Simulation summary

Formula	Symmetry	System	Method	Remark	Result	lab value
PtGeS	Pca21	-	r2SCAN	-	hole mass (harmonic mean over directions) 0.385 m_e; shear modulus (Hill average) 86.47 GPa; Young's modulus (Hill average) 217.1 GPa; Poisson's ratio (Hill average) 0.256; longitudinal speed of sound in a polycrystal 5.211 km/s	-
indium aluminum nitride (InAl4N5)	Imm2	-	PBEsol	doubtful	hole mass (harmonic mean over directions) 1.084 m_e	-
Rh3CoSb4S4	R3	-	r2SCAN	-	hole mass (harmonic mean over directions) 0.439 m_e	-
Rb4K8SbAsBi2	Imm2	at a pressure of 4 GPa	PBEsol	doubtful	hole mass (harmonic mean over directions) 1.449 m_e	-
C4H6S2	Fdd2	-	HSE06+D3(BJ)	doubtful	hole mass (harmonic mean over directions) 4.499 m_e	-
BaAl2TiO6	R32	-	LDA	-	hole mass (harmonic mean over directions) 1.004 m_e	-
Ge2Bi2Te5	-	2D form	revTPSS	-	hole mass (harmonic mean over directions) 0.558 m_e	-
F	Fmmm	at a pressure of 2 GPa	LDA	-	hole mass (harmonic mean over directions) 1.372 m_e	-
lithium lutetium oxide (LiLuO2)	I41/amd	(110) plane strained biaxially by +1.5%, remaining dimensions unchanged	TASK	-	hole mass (harmonic mean over directions) 1.113 m_e	-
Cl	I-43m	-	GLLB-SC	-	hole mass (harmonic mean over directions) 3.508 m_e	-
HfSn2S4Se2	Cm	-	rev-vdW-DF2	doubtful: the gap is so narrow that the bands may be inverted	hole mass (harmonic mean over directions) 0.425 m_e	-
orthorhombic Sb2Se3	Pnma	-	r2SCAN+D3(BJ)	-	hole mass (harmonic mean over directions) 0.540 m_e	-
cadmium tin oxide (CdSn3O4)	P4mm	at the lattice parameters of MgSn3O4	rev-vdW-DF2	doubtful: the gap is so narrow that the bands may be inverted	hole mass (harmonic mean over directions) 0.746 m_e	-
copper manganese oxide (CuMnO2)	P-1	under uniaxial strain of -2% in the [100] direction	vdW-DF2	-	hole mass (harmonic mean over directions) 1.727 m_e; largest spin moment on one atom 3.457 μB	unstrained CuMnO2 (triclinic, magnetically ordered, P-1): ordered moment = 3.05 μB (powder, for Mn, earlier neutron diffraction)
C	C2/m	under uniaxial strain of -1% in the [100] direction	vdW-DF2	-	hole mass (harmonic mean over directions) 0.554 m_e; energy relative to the unstrained cell 2.095 meV/atom; uniaxial stress, positive in tension -10.42 GPa	unstrained C (diamond, Fd-3m): hole mass = 0.75 m_e (300 K, density-of-states)
Pb4Sb6S13	P1	at a pressure of 1 GPa	rVV10	-	hole mass (harmonic mean over directions) 1.289 m_e	-